DFT results

BaMgW2O8 in I-4m2; r2SCAN; calculated smallest direct gap 4.656 eV
AuCu I; optB88-vdW (remark: doubtful); mean Fermi velocity 9.372 10⁵ m/s
Co2PdPt5 in I4/mmm; MACE-MPA-0 (machine-learned potential); lowest optical phonon at the zone centre (negative if imaginary) 48.73 cm⁻¹
LiSr2AgO4 in P4/mmm, +3% uniaxial strain along [001]; r2SCAN+rVV10; volume 14 Å³ per atom
NaSnGaF6 in P3, on the lattice of InSnGaF6; HSE06; calculated smallest direct gap 5.704 eV
Cu4As in I4/m, +2.4% uniaxial strain along [110], other dimensions held; PBEsol; density of states within about 0.2 eV of the Fermi level 0.304 states/eV per atom; energy relative to the unstrained cell 4.019 meV/atom; uniaxial stress, positive in tension 4.137 GPa
BaMg in Pmma; PET-OMAD-S (machine-learned potential); volume 39 Å³ per atom
Rb2PdOSe in Imm2; PBEsol; formation energy -0.9 eV per atom
Ag3Pd in I4/mmm; PBEsol; volume 16 Å³ per atom
In5P4Sb in I-4m2; r2SCAN; lowest optical phonon at the zone centre (negative if imaginary) 39.45 cm⁻¹; mean lattice thermal conductivity at 300 K 16.38 W/(m K); lattice thermal conductivity across the c axis at 300 K 19.27 W/(m K); mean lattice thermal conductivity at 300 K with a single isotope of each element 16.46 W/(m K)
MgCd7SSe7 in P3m1; PBEsol; formation energy -0.7 eV per atom
AgIn2PSe2 in I-4m2, +1% biaxial strain in the (001) plane, other dimensions held; HSE06; lowest optical phonon at the zone centre (negative if imaginary) 37.41 cm⁻¹
InGa2Al2As5 in I-4m2; PBEsol0; calculated smallest direct gap 2.133 eV
In3GaAs4 in Amm2; r2SCAN; highest zone-centre vibration of the computed cell 246.8 cm⁻¹; energy of mixing from InAs and GaAs in the P42/mnm structure 18.15 meV/atom
Pt5Mg in P4/mmm; r2SCAN; volume 15 Å³ per atom
GaAl2P2As in P3m1, +2% uniaxial strain along [11-20]; PBEsol; lowest optical phonon at the zone centre (negative if imaginary) 66.58 cm⁻¹; mean lattice thermal conductivity at 300 K 36.10 W/(m K); lattice thermal conductivity across the c axis at 300 K 40.45 W/(m K); lattice thermal conductivity along the c axis at 300 K 27.39 W/(m K); mean lattice thermal conductivity at 300 K with a single isotope of each element 36.56 W/(m K)
Hf2Ag in I4/mmm; HISS; calculated band gap 0.0 eV
ScAlN2 in C2/m, -1% uniaxial strain along [100]; r2SCAN; volume 10 Å³ per atom
Al4As3Bi in P-43m, on the lattice of Ga4As3Bi; r2SCAN; lowest optical phonon at the zone centre (negative if imaginary) 74.51 cm⁻¹
Al2AsSb in R3m, +1% uniaxial strain along [11-20], other dimensions held; PBEsol; calculated band gap 0.3 eV
CdMg2ZnSeTe3 in Amm2; PBEsol; hole mass (harmonic mean over directions) 0.289 m_e; shear modulus (Hill average) 14.78 GPa; Young's modulus (Hill average) 39.62 GPa; Poisson's ratio (Hill average) 0.340; longitudinal speed of sound in a polycrystal 3.604 km/s
NaLiH4O2BrI in Pm, at 4 GPa; DD-r2SCANH; calculated band gap 6.9 eV
AgSc4AlSe8 in P-42m; HSE06; calculated smallest direct gap 2.581 eV; hole mass (harmonic mean over directions) 1.168 m_e
MgHgBeS3 in Imm2, -3% biaxial strain in the (001) plane; PET-OMAD-S (machine-learned potential); lowest optical phonon at the zone centre (negative if imaginary) 20.10 cm⁻¹
Pd2Ga3 in P-3m1; HISS; volume 16 Å³ per atom
RbIBr2 in R-3m; PBEsol; formation energy -1.1 eV per atom
3R-MoSSe in R3m, -1.5% biaxial strain in the (0001) plane; rev-vdW-DF2; volume 19 Å³ per atom
WAlS4 in C2/m; HSE12s; calculated band gap 0.5 eV
InGa3N4 in R3m; evGW@r2SCAN; calculated band gap 1.8 eV; vs experimental value: InGa3N4 (alloy, P63mc): band gap = 2.55 eV (film, 105 nm, 295 K, optical transmission)
rucklidgeite (PbBi2Te4) in R-3m; rVV10 (remark: without LO-TO splitting); highest zone-center phonon 131 cm⁻¹
Na5H3F2 in C2/m; PBEsol; lowest optical phonon at the zone centre (negative if imaginary) 124.5 cm⁻¹
Hf2GaN in P63/mmc; r2SCAN-L; formation energy -1.2 eV per atom